Calculated properties

| compound | symmetry | case | functional | remark | result | experiment |
|---|---|---|---|---|---|---|
| SrCaAsN | Cmcm | in the SrCaAuN lattice | optB88-vdW | - | calculated band gap 0.00 eV | - |
| InSbSeTe2 | R3m | at 4 GPa | r2SCAN+D3(BJ) | - | reflectance at 589 nm 51.62 %; refractive index at 589 nm 4.300; extinction coefficient at 589 nm 2.731; refractive index at 193 nm 1.294; extinction coefficient at 193 nm 1.790 | - |
| Cd2Be4Se3Te3 | P3m1 | - | r2SCAN | - | volume 23.7 Å³ per atom | - |
| HgGa4As4S | R3m | (10-10) plane strained biaxially by +1.2% | r2SCAN | - | electron effective mass 0.04 electron masses | - |
| Zr2Al3 | Cmcm | - | LDA | doubtful: it includes the strain energy of another functional's geometry | formation energy -0.49 eV per atom | Zr2Al3 (Fdd2): formation enthalpy -270 kJ/mol (Knudsen effusion) |
| Rh3ReAs4 | Pm | (001) plane strained biaxially by +2% | MS-B86bl | - | density of states within about 0.2 eV of the Fermi level 0.557 states/eV per atom | - |
| FeRh2Ge | I4/mmm | spins up-up-down | r2SCAN | - | magnetic moment 0.34 μB per atom | FeRh2Ge (L21 type, tetragonally distorted, I4/mmm): saturation moment per atom 0.547 μB (77 K, in 3 kOe field, may be unsaturated) |
| URuB4 | Cmmm | - | SevenNet-l3i5 (machine-learned potential) | - | formation energy -0.54 eV per atom | - |
| Ni3PdPt4Pb4 | I4mm | - | PBEsol | - | volume 17.3 Å³ per atom | - |
| CaTi2O4-type MgAl2O4 | - | (001) in-plane biaxial strain of +3.6%, no out-of-plane cell relaxation | r2SCAN | - | calculated band gap 5.30 eV | - |
| orthopyroxene MgGeO3 | - | (001) plane strained biaxially by -2.25% | r2SCAN | doubtful | hole mass (harmonic mean over directions) 6.523 m_e | - |
| ScIn2Ga2N5 | Immm | - | PBEsol | - | hole mass (harmonic mean over directions) 0.507 m_e; shear modulus (Hill average) 94.36 GPa; Young's modulus (Hill average) 244.7 GPa; Poisson's ratio (Hill average) 0.297; longitudinal speed of sound in a polycrystal 6.714 km/s | - |
| Mg2SiS4 | P-3m1 | - | PET-OMat-S+D3(BJ) (machine-learned potential) | - | volume 19.4 Å³ per atom | - |
| FePd2Cu | I4/mmm | ↑↓↑↓ spin order | PBEsol | - | mean distance to the nearest neighbour 2.613 Å | - |
| Fe2Pt3Pd2 | C2/m | - | r2SCAN | - | formation energy -0.17 eV per atom | - |
| Ar | Fm-3m | under 2 GPa | LDA | doubtful: it includes the strain energy of another functional's geometry | enthalpy relative to the bcc structure -11.89 meV/atom | - |